{"compound": "BaSrPd2As2", "space_group": "P-3m1", "method": "SCAN+rVV10", "volume [Å³ per atom]": 24}
{"compound": "Mg2MoPt3", "space_group": "P4/mmm", "method": "HSE06 hybrid DFT", "volume [Å³ per atom]": 15}
{"compound": "monoclinic AgAlSTe", "space_group": "Cc, #9", "method": "BEEF-vdW", "remark": "doubtful", "hole mass (harmonic mean over directions) [m_e]": 0.406}
{"compound": "MgLuNS", "space_group": "P4/mmm", "method": "r2SCANh", "calculated smallest direct gap [eV]": 2.024}
{"compound": "rhombohedral ZnSiN2", "space_group": "R3m, #160", "system": "(10-10) plane strained biaxially by -1%", "method": "PET-OMat-S+D3(BJ) (machine-learned potential)", "energy relative to the unstrained cell [meV/atom]": 2.331, "mean in-plane stress, positive in tension [GPa]": -3.616}
{"compound": "rhombohedral SrCaPt3Zn", "space_group": "R3m, #160", "system": "ε_[1-100] = +1.5%, uniaxial", "method": "r2SCAN meta-GGA", "remark": "without LO-TO splitting", "highest zone-center phonon frequency [cm⁻¹]": 217}
{"compound": "Sn3S4Se2", "space_group": "C2/m", "system": "-3% uniaxial strain along [010]", "method": "HSE06+D3(BJ)", "calculated band gap [eV]": 1.3}
{"compound": "hexagonal-diamond Ge", "experiment": "Ge (Fd-3m): volume = 22.64 Å³/atom (298 K, diffraction)", "method": "DFT (PBEsol)", "volume [Å³ per atom]": 23}
{"compound": "trigonal ScAlPAs", "space_group": "P3m1, #156", "method": "WC", "calculated smallest direct gap [eV]": 1.607}
{"compound": "rhombohedral RbK2LaBr6", "space_group": "R3, #146", "method": "HSE06 hybrid DFT", "calculated band gap [eV]": 5.8}
{"compound": "tetragonal LaRhBN", "space_group": "P4/nmm, #129", "method": "r2SCAN meta-GGA", "volume [Å³ per atom]": 14}
{"compound": "tetragonal Mg2CuAlSe4", "space_group": "I-42m, #121", "system": "(100) plane strained biaxially by -1.5%", "method": "DFT (PBEsol)", "remark": "without LO-TO splitting", "highest zone-center phonon frequency [cm⁻¹]": 349}
{"compound": "β-MoB2", "space_group": "R-3m", "experiment": "MoB2 (hexagonal, P6/mmm): band gap = 0 eV (metallic, no gap)", "method": "HSE12s", "calculated band gap [eV]": 0.0}
{"compound": "rhombohedral RbLi2YCl6", "space_group": "R-3, #148", "system": "at p = 4 GPa", "method": "SG4", "static dielectric constant": 7}
{"compound": "Ta2MoZn", "space_group": "P4/mmm", "method": "PET-MAD-S 1.6 (machine-learned potential)", "formation energy [eV per atom]": -0.1}
{"compound": "tetragonal B7N5Sb2", "space_group": "I-4m2, #119", "method": "revTPSS", "calculated band gap [eV]": 0.0}
{"compound": "SrIn2O4", "space_group": "C2", "method": "DFT (PBEsol)", "lowest optical phonon at the zone centre (negative if imaginary) [cm⁻¹]": 86.88, "mean electronic relative permittivity": 4.566, "long-wavelength refractive index (mean over directions)": 2.137}
{"compound": "tetragonal IrCuSn4", "space_group": "P4/mmm, #123", "method": "PET-OMat-S (machine-learned potential)", "bulk modulus [GPa]": 81}
{"compound": "Cu3Au-type Pt3In", "method": "AM05", "lowest optical phonon at the zone centre (negative if imaginary) [cm⁻¹]": 105.6}
{"compound": "Tl2TeCl2Br4", "space_group": "I4/m", "method": "vdW-DF-C09", "remark": "without LO-TO splitting", "highest zone-center phonon frequency [cm⁻¹]": 260}
{"compound": "L12 Pd3Sn", "system": "(110) plane strained biaxially by +1%", "method": "r2SCAN meta-GGA", "energy relative to the unstrained cell [meV/atom]": 2.604, "mean in-plane stress, positive in tension [GPa]": 2.589}
{"compound": "trigonal WPt2SSe5", "space_group": "P3m1, #156", "method": "rVV10", "elastic constant C33 [GPa]": 37.55, "elastic constant C44 [GPa]": 18.57, "Poisson's ratio (Hill average)": 0.261}
{"compound": "Hg2Zn2STe3", "space_group": "Pm", "method": "OFR2", "calculated band gap [eV]": 0.0}
{"compound": "orthorhombic Cu2HgSnSe2Te2", "space_group": "Fmm2, #42", "system": "ε_[010] = +1%, uniaxial", "method": "v2-sregTM", "density of states within about 0.2 eV of the Fermi level [states/eV per atom]": 0.094}
{"compound": "MgZnO2", "space_group": "I41/amd", "system": "-0.75% biaxial strain in the (001) plane", "experiment": "MgZnO2 (alloy, P63mc): band gap = 4.5 eV (film)", "method": "HSE06 hybrid DFT", "calculated smallest direct gap [eV]": 4.848}
{"compound": "tetragonal ordered Sn0.5Ge0.5S2", "space_group": "I-4, #82", "method": "DFT (PBEsol)", "static dielectric constant": 10}
{"compound": "tetragonal LiAlSiSe4", "space_group": "I-4, #82", "method": "r2SCAN meta-GGA", "remark": "without LO-TO splitting", "highest zone-center phonon frequency [cm⁻¹]": 418}
{"compound": "orthorhombic ordered Ba0.25Ca0.75O", "space_group": "Cmmm, #65", "method": "rev-vdW-DF2", "volume [Å³ per atom]": 16}
{"compound": "tetragonal KGaTe2", "space_group": "I-42d, #122", "method": "HSE06 hybrid DFT", "formation energy [eV per atom]": -0.8}
{"compound": "orthorhombic SrAl2O4", "space_group": "Pnma, #62", "experiment": "SrAl2O4 (P21): volume = 13.71 Å³/atom (diffraction)", "method": "SevenNet-0 (machine-learned potential)", "volume [Å³ per atom]": 10}
{"compound": "rhombohedral MoPd4", "space_group": "R-3m, #166", "system": "(0001) plane strained biaxially by +1.5%", "method": "r2SCAN meta-GGA", "volume [Å³ per atom]": 15}
{"compound": "trigonal BaZnSbH", "space_group": "P3m1, #156", "method": "DFT (PBEsol)", "calculated smallest direct gap [eV]": 1.283}